Calculated properties

Q: What does DFT-PBEsol give for AlHSiSr (space group #156) (-1.5% equibiaxial strain in (0001))?
A: The elastic constant C33 is 64.91 GPa, the elastic constant C44 is 46.10 GPa, the energy relative to the unstrained cell is 4.841 meV/atom, the mean in-plane stress, positive in tension is -2.754 GPa, the Poisson's ratio (Hill average) is 0.203 and the longitudinal speed of sound in a polycrystal is 6.033 km/s.

Task: estimate the DFT (LDA) result for MgO3Zn2 (space group #119) (+1% equibiaxial strain in (100)).
Answer: calculated smallest direct gap 1.291 eV
In the lab, MgO3Zn2 (alloy, P63mc) shows a band gap of 3.99 eV (film, optical transmission).

Q: What does optB86b-vdW give for cristobalite-type BO4P (+1.5% biaxial (001) strain at constant perpendicular cell length)?
A: The electron effective mass is 0.58 m_e.

Q: What does DFT-PBEsol give for L12 Ag3In (-1.5% biaxial (001) strain at constant perpendicular cell length)?
A: The mean Fermi velocity is 12.30 10⁵ m/s, the Drude plasma energy (mean over directions) is 8.548 eV, the Drude plasma energy (in the basal plane) is 8.580 eV, the Drude plasma energy (along c) is 8.482 eV, the resistivity times mean free path, ρλ (mean over directions) is 8.921 10⁻¹⁶ Ω m² and the resistivity times mean free path, ρλ (in the basal plane) is 8.803 10⁻¹⁶ Ω m².

Task: estimate the DFT-PBEsol result for Ga2S3 (space group #12).
Answer: volume 19.1 Å³/atom
Experiment gives Ga2S3 (Cc) a volume of 21.34 Å³/atom (294 K, diffraction).

Task: estimate the PET-OMAD-S (machine-learned potential) result for C2TaTi (space group #166).
Answer: shear modulus (Hill average) 163.4 GPa, Young's modulus (Hill average) 405.6 GPa, elastic constant C11 472.8 GPa, elastic constant C12 139.9 GPa, elastic constant C13 173.2 GPa and elastic constant C33 432.5 GPa

Task: estimate the DFT-PBE result for LiI (space group Fm-3m) (-1% uniaxial strain along [001]) (remark: without LO-TO splitting).
Answer: highest zone-center phonon 130 cm-1
Experiment gives LiI (Fm-3m) a highest zone-centre phonon of 144 cm⁻¹ (film, far-infrared transmission).

Task: estimate the HSE06@PBE result for wurtzite ZnS (space group P63mc).
Answer: calculated smallest direct gap 3.466 eV
Experiment gives it a band gap of 3.91 eV (2H, 2 K, gap at Gamma).

Task: estimate the DFT-PBEsol result for alpha-Cr.
Answer: volume 11.1 Å³/atom
Experiment gives it a volume of 11.99 Å³/atom (diffraction).

Task: estimate the PBE+D3(BJ) result for F3LiNa2 (space group #71) (remark: doubtful: the cell and its end members may not have kept one structure).
Answer: energy of mixing from LiF and NaF in the Fm-3m structure 42.01 meV/atom

Q: What does DFT-PBEsol give for AlCo (space group #166)?
A: The elastic constant C44 is 113.4 GPa, the Poisson's ratio (Hill average) is 0.234, the longitudinal speed of sound in a polycrystal is 7.556 km/s, the transverse speed of sound in a polycrystal is 4.452 km/s and the elastic Debye temperature is 655.7 K.
As measured, AlCo (Pm-3m) has a Debye temperature of 630 K (calorimetric, adiabatic low-temperature calorimetry).

Q: What does MACE-MPA-0 (machine-learned potential) give for rock-salt LaTe (external pressure of 4.5 GPa)?
A: The volume is 31.8 Å³/atom.
Measurements on LaTe (Fm-3m) at ambient pressure find a volume of 33.22 Å³/atom (diffraction).

Q: What does revPBE give for hexagonal close-packed Li?
A: The density of states within about 0.4 eV of the Fermi level is 0.468 states/eV per atom.

Q: What does DFT-PBEsol give for alpha-Ti (-0.8% equibiaxial strain in (0001))?
A: The density of states within about 0.2 eV of the Fermi level is 1.061 states/eV per atom, the mean Fermi velocity is 2.761 10⁵ m/s, the Drude plasma energy (mean over directions) is 3.922 eV, the Drude plasma energy (in the basal plane) is 3.852 eV, the Drude plasma energy (along c) is 4.057 eV and the resistivity times mean free path, ρλ (mean over directions) is 11.37 10⁻¹⁶ Ω m².
In experiments on unstrained Ti (P63/mmc), the plasma energy is 2.52 eV (Drude fit by eye to infrared optical constants).

Task: estimate the DFT-r2SCAN result for KO3Br (space group R3m) (+3.6% biaxial strain in the (0001) plane, other dimensions held).
Answer: mean distance to the nearest neighbour 1.924 Å, shortest distance from K to its first shell of neighbours 2.925 Å and longest distance from K to its first shell of neighbours 3.159 Å

Task: estimate the DFT-PBEsol result for CNbRuV (space group #187).
Answer: elastic constant C33 481.5 GPa, elastic constant C44 45.67 GPa, Poisson's ratio (Hill average) 0.363, longitudinal speed of sound in a polycrystal 6.522 km/s, transverse speed of sound in a polycrystal 3.021 km/s and elastic Debye temperature 438.5 K

Task: estimate the DFT-PBEsol result for MoTaTi (space group #107).
Answer: volume 16.3 Å³/atom

Task: estimate the PET-OMat-S (machine-learned potential) result for Ca3GeP (space group #221).
Answer: formation energy -0.60 eV/atom

Task: estimate the DFT-PBEsol result for B2 LaMg (space group #221) (+1% axial strain in the [001] direction).
Answer: resistivity from phonons at 300 K (in the basal plane) 41.77 μΩ cm, resistivity from phonons at 300 K (along c) 41.28 μΩ cm, electron-phonon coupling constant λ 0.519 and electrons' mean free path at 300 K 3.740 nm

Task: estimate the PET-OMAD-S (machine-learned potential) result for CdZnO2 (space group P3m1).
Answer: bulk modulus 116 GPa

Task: estimate the PBE+D3(BJ) result for ordered Mg0.5Hg0.5S (space group #115) (-3% axial strain in the [001] direction).
Answer: volume 24.2 Å³/atom

Q: What does DFT-PBE give for hexagonal Li3P?
A: The calculated smallest direct gap is 2.153 eV.

Q: What does DFT-r2SCAN give for Sb2Ta (space group #140)?
A: The resistivity from phonons at 300 K (in the basal plane) is 46.82 μΩ cm, the resistivity from phonons at 300 K (along c) is 31.61 μΩ cm, the electron-phonon coupling constant λ is 0.613 and the electrons' mean free path at 300 K is 4.067 nm.

Q: What does PBE+D3(BJ) give for ordered Zn0.5Hg0.5Se (space group #156)?
A: The formation energy is -0.38 eV/atom.